First-principles data

HSE run on Ba3MgTa2O9 (space group P-3m1, no. 164) finished: volume = 13.6 Å³/atom [measured: volume 13.65 Å³/atom (diffraction)]
r²SCAN run on TiWAl6 (space group C2/m), -0.5% uniaxial strain along [100] finished: volume = 15.1 Å³/atom
GGA-PBEsol run on Sn2ZnBi2 (space group I4/mmm) finished: density of states within about 0.2 eV of the Fermi level = 0.505 states/eV per atom
r²SCAN run on ordered TlBr0.8I0.2 (space group C2/m, no. 12), ε_biax = +1.5% in the (001) plane finished: lattice constant a = 16.04 Å, lattice constant b = 4.855 Å, lattice constant c = 11.40 Å, density = 6.278 g/cm³, mean distance to the nearest neighbour = 3.353 Å, shortest distance from Tl to its first shell of neighbours = 3.318 Å